DFT results

Compound	Symmetry	System	lab value	Functional	Remark	Result
BaCaMg	P4/nmm	-	-	r2SCAN meta-GGA	-	density of states N(E) averaged over approximately EF ± 0.2 eV 1.070 states/eV per atom; directionally averaged bare plasma frequency 3.069 eV; ħω_p,ab 3.228 eV; unscreened plasma frequency along c 2.723 eV; direction-averaged ρλ 22.66 10⁻¹⁶ Ω m²; basal-plane ρλ 20.09 10⁻¹⁶ Ω m²
SrNb2Cu2	I4/mmm	same cell size and shape as SrNb2Ir2	-	DFT (PBEsol)	-	density of states N(E) averaged over approximately EF ± 0.2 eV 1.608 states/eV per atom
CsCl-type PdAl	-	+3.38% [110]/[001] shear strain	-	AM05	-	density of states N(E) averaged over approximately EF ± 0.2 eV 0.315 states/eV per atom; mean Fermi velocity ⟨vF⟩ 10.34 10⁵ m/s; strain energy per atom 4.858 meV per atom; shear stress 3.359 GPa
SrLaNi2N2	P-4m2	-	-	DFT-LDA	-	density of states N(E) averaged over approximately EF ± 0.2 eV 0.587 states/eV per atom; largest single-site spin moment (m_max) 0.000 μ_B
RhPd2Sn	P4/mmm	-	-	WC	-	density of states N(E) averaged over approximately EF ± 0.2 eV 1.002 states/eV per atom; mean Fermi velocity ⟨vF⟩ 2.789 10⁵ m/s
Ta2NbMoP4	Pmm2	-	-	rev-vdW-DF2	-	density of states N(E) averaged over approximately EF ± 0.2 eV 0.358 states/eV per atom
NaO3	P2_1	-1% axial strain in the [001] direction	-	HSE06 hybrid DFT	doubtful: it relaxed to a cell whose proportions differ from the given one's by over 8%	density of states N(E) averaged over approximately EF ± 0.2 eV 0.476 states/eV per atom; strain energy per atom 0.072 meV per atom; longitudinal stress in uniaxial tension (+) or compression (−) -0.206 GPa
Ti2VMoN2	Imm2	-2% axial strain in the [001] direction	-	r2SCAN+rVV10	-	density of states N(E) averaged over approximately EF ± 0.2 eV 0.649 states/eV per atom; strain energy per atom 2.874 meV per atom; longitudinal stress in uniaxial tension (+) or compression (−) -3.789 GPa
GeTiN2O	I4mm	same cell size and shape as HfTiN2O	-	r2SCAN meta-GGA	-	density of states N(E) averaged over approximately EF ± 0.2 eV 0.027 states/eV per atom
MgCuZnCdSe4	I-4	P = 4 GPa	-	GAM	-	density of states N(E) averaged over approximately EF ± 0.2 eV 0.731 states/eV per atom
HfAg2	P4/nmm	at 7.5 GPa	-	HSE06 hybrid DFT	-	density of states N(E) averaged over approximately EF ± 0.2 eV 0.212 states/eV per atom
Hf2Ta2CN2	Imm2	-	-	HSE06 hybrid DFT	-	density of states N(E) averaged over approximately EF ± 0.2 eV 0.244 states/eV per atom; G_VRH 156.4 GPa; Young's modulus E in the Hill approximation 392.9 GPa; Poisson's ratio from the Hill-averaged bulk and shear moduli 0.256; longitudinal wave velocity of the polycrystalline aggregate 5.791 km s⁻¹; polycrystalline transverse sound velocity 3.317 km s⁻¹
NbIrNiZn	I-4m2	-	-	DFT-LDA	-	density of states N(E) averaged over approximately EF ± 0.2 eV 0.591 states/eV per atom; mean Fermi velocity ⟨vF⟩ 1.890 10⁵ m/s
MoAlB4	P6/mmm	-	-	rev-vdW-DF2	-	density of states N(E) averaged over approximately EF ± 0.2 eV 0.376 states/eV per atom
CrB-type NbB	-	+4.5% equibiaxial strain in (010), other strain components zero	-	DFT (PBEsol)	-	density of states N(E) averaged over approximately EF ± 0.2 eV 0.243 states/eV per atom; mean Fermi velocity ⟨vF⟩ 5.338 10⁵ m/s; strain energy per atom 89.29 meV per atom; avg. in-plane stress (+ = tension) 25.57 GPa
L12 Ni3Al	-	-	ordered moment = 0.075 μB (cubic Cu3Au type (L1_2), for Ni, magnetisation)	optB86b-vdW+SOC	-	density of states N(E) averaged over approximately EF ± 0.2 eV 0.924 states/eV per atom; largest single-site spin moment (m_max) 0.234 μ_B; maximum absolute m_orb over all atomic sites 0.014 μ_B
Hf2CO	P4/nmm	-	-	LAK	doubtful: it relaxed to a cell whose proportions differ from the given one's by over 8%	density of states N(E) averaged over approximately EF ± 0.2 eV 0.157 states/eV per atom
PrAuPb	P6_3mc	-	-	r2SCAN meta-GGA	doubtful: the cell isn't fully relaxed	density of states N(E) averaged over approximately EF ± 0.2 eV 1.468 states/eV per atom; spin polarization around the Fermi energy 88.59 %; largest single-site spin moment (m_max) 2.188 μ_B
TiNb2C2	Immm	-	-	r2SCAN meta-GGA	-	density of states N(E) averaged over approximately EF ± 0.2 eV 0.447 states/eV per atom
MgZrNi2	Amm2	-	-	vdW-DF3-opt1	-	density of states N(E) averaged over approximately EF ± 0.2 eV 0.707 states/eV per atom
LaRh3Al2	P6/mmm	same cell size and shape as LaAg3Al2	-	GAM	doubtful	density of states N(E) averaged over approximately EF ± 0.2 eV 0.942 states/eV per atom
PrNi2SiGe	Cmcm	-	-	HSE06 hybrid DFT	not the ground state	density of states N(E) averaged over approximately EF ± 0.2 eV 0.483 states/eV per atom; spin polarization around the Fermi energy -12.66 %; largest single-site spin moment (m_max) 2.007 μ_B
ErPdCu4	F-43m	-	-	mBEEF	-	density of states N(E) averaged over approximately EF ± 0.2 eV 1.653 states/eV per atom; spin polarization around the Fermi energy -68.64 %; largest single-site spin moment (m_max) 2.463 μ_B
TiMo4	R-3m	-	-	rVV10	-	density of states N(E) averaged over approximately EF ± 0.2 eV 0.538 states/eV per atom
CaLiLuIn	F-43m	-	-	MS2	-	density of states N(E) averaged over approximately EF ± 0.2 eV 0.604 states/eV per atom; mean Fermi velocity ⟨vF⟩ 4.078 10⁵ m/s
CaCrMnP2	I-4m2	(100)-plane biaxial strain: +1.5%	-	SCAN+rVV10	-	density of states N(E) averaged over approximately EF ± 0.2 eV 0.470 states/eV per atom; spin polarization around the Fermi energy -28.53 %; largest single-site spin moment (m_max) 2.100 μ_B
PdAuIn	Imma	same cell size and shape as NiAuIn	-	LDA (VWN)	-	density of states N(E) averaged over approximately EF ± 0.2 eV 0.340 states/eV per atom
VAl2	Cmmm	same cell size and shape as TiAl2	-	r2SCAN meta-GGA	-	density of states N(E) averaged over approximately EF ± 0.2 eV 0.705 states/eV per atom; directionally averaged bare plasma frequency 3.593 eV; direction-averaged ρλ 12.72 10⁻¹⁶ Ω m²
Mg2Zr2Zn	I4/mmm	-	-	DFT (PBEsol)	-	density of states N(E) averaged over approximately EF ± 0.2 eV 0.699 states/eV per atom; G_VRH 36.20 GPa; Young's modulus E in the Hill approximation 92.77 GPa; elastic tensor component C11 105.0 GPa; elastic tensor component C12 57.10 GPa; elastic tensor component C13 56.30 GPa
Sc2FeAuC	P4/mmm	P = 4 GPa	-	HSE06 hybrid DFT	-	density of states N(E) averaged over approximately EF ± 0.2 eV 0.441 states/eV per atom
SrPb2Bi	P4/mmm	-0.8% biaxial strain in the (110) plane	-	DFT-LDA	-	density of states N(E) averaged over approximately EF ± 0.2 eV 0.563 states/eV per atom; mean Fermi velocity ⟨vF⟩ 6.191 10⁵ m/s; strain energy per atom 1.102 meV per atom; avg. in-plane stress (+ = tension) -0.696 GPa
Ca2Pd3Cu	R-3m	same cell size and shape as Ca2Pd3Ag	-	DFT (PBEsol)	-	density of states N(E) averaged over approximately EF ± 0.2 eV 0.446 states/eV per atom; directionally averaged bare plasma frequency 4.239 eV; ħω_p,ab 4.087 eV; unscreened plasma frequency along c 4.528 eV; direction-averaged ρλ 15.59 10⁻¹⁶ Ω m²; basal-plane ρλ 16.31 10⁻¹⁶ Ω m²